HSE gives the (10-10) surface of WTiC2 (P31m) (5.9 Å film) a calculated band gap of 0.00 eV.
HISS predicts that the (110) surface of AgZn2Ga (P4/mmm) (9.6 Å film) has a calculated band gap of 0.00 eV.
HSE predicts that a (101) film of LaRu2Sb2 (~8 Å thick, indexed on the ordered crystal's axes) has a calculated band gap of 0.00 eV.
HSE predicts that Pb3TeO4I2 (Amm2) has a calculated band gap of 2.62 eV.
HSE gives Ba4AgAuO4F2 (C2/m) a calculated band gap of 3.78 eV.
HSE06+D3 predicts that a sheet of HgBr2 (P-3m1) (4 layers) has a calculated band gap of 2.79 eV. When bulk HgBr2 (Cmc21) is measured, the band gap is 3.6 eV (diffuse reflectance).
PBEsol+DMFT predicts that thallium nickelate(100) (Pnma) (10.6 Å slab) has a calculated band gap of 0.00 eV.
HISS predicts that a (100) film of RuCuAl4 (around 12 angstroms thick, outermost aluminum swapped out for indium) has a calculated band gap of 0.00 eV.